Calculations on InSc2B2N5 (No. 71) with r2SCAN+rVV10 yield a DOS near E_F (about ±0.2 eV) of 0.087 states/eV per atom.
With PBEsol, we obtain for TiZrCr2N4 (No. 25) ([010] axis strained uniaxially by +1%) a calculated bandgap energy of 0.0 eV.
Calculations on AuNi3 (No. 166) (+1.5% shear, axes [1-100] and [11-20]) with PBEsol yield a calculated bandgap energy of 0.0 eV.
Calculations on NbTa5C3N3 (No. 44) with AM05 yield a DOS near E_F (about ±0.4 eV) of 0.323 states/eV per atom.
Calculations on rhombohedral Sb (No. 166) with PBE+D3(BJ) yield a cell volume per atom of 30 A^3/atom. Experiment gives it a volume of 30.20 Å³/atom (diffraction).
With LDA, we obtain for AlZn (No. 65) a cell volume per atom of 15 A^3/atom.
With PBE, we obtain for FeMnCs2S4 (No. 44) (under biaxial strain of -2% in the (001) plane) (remark: not the ground state; doubtful) a DOS near E_F (about ±0.2 eV) of 0.304 states/eV per atom and a spin polarization ratio near the Fermi energy of 8.07 %.
Calculations on Co2Fe3Pt3 (No. 115) with PBEsol yield a net magnetization of 1.6 μB/atom.
With PBEsol, we obtain for TaNbO5 (P2/m) (-1.5% uniaxial strain along [010]) a lattice parameter along the a axis of 5.615 Å, a cell length b of 3.505 Å, a c-axis lattice parameter of 12.02 Å, a crystal density of 4.968 g/cm³, a mean distance to the closest neighbouring atom of 1.856 Å and a d_min(O–first shell) of 1.806 Å.
Calculations on NbZr2Hf2N5 (No. 160) (under biaxial strain of -4.5% in the (0001) plane) with PBE yield a lattice parameter along the a axis of 3.073 Å, a c-axis lattice parameter of 40.89 Å, a crystal density of 10.46 g/cm³, a mean distance to the closest neighbouring atom of 2.223 Å, a d_min(N–first shell) of 2.209 Å and a largest N–ligand distance in the first coordination shell of 2.279 Å.
With HSE06@PBE, we obtain for Al2GaN3 (No. 8) ([100] axis strained uniaxially by +3%) a calculated bandgap energy of 4.2 eV. Experiment gives Al2GaN3 (alloy, P63mc) a band gap of 4.87 eV (film, optical transmittance and reflectance).
Calculations on Ga5InP6 (No. 146) with GFN1-xTB (tight binding) yield a lowest zone-center optical phonon frequency (negative if imaginary) of 65.53 cm-1.
Calculations on ScBN2 (P-6m2) with vdW-DF yield an E_form of -0.2 eV per atom.
Calculations on SnZrPb2O6 (No. 25) with HSE06@PBE yield a calculated smallest valence-to-conduction band gap at the same k-point of 3.923 eV.
With PBE+D3(BJ), we obtain for BiCuSbCl (No. 156) a calculated bandgap energy of 0.5 eV.
Calculations on ScPb2SbO6 (P4/mmm) (-3% uniaxial strain along [110]) with optB88-vdW yield a harmonic mean of the directional hole effective masses of 0.529 m_e.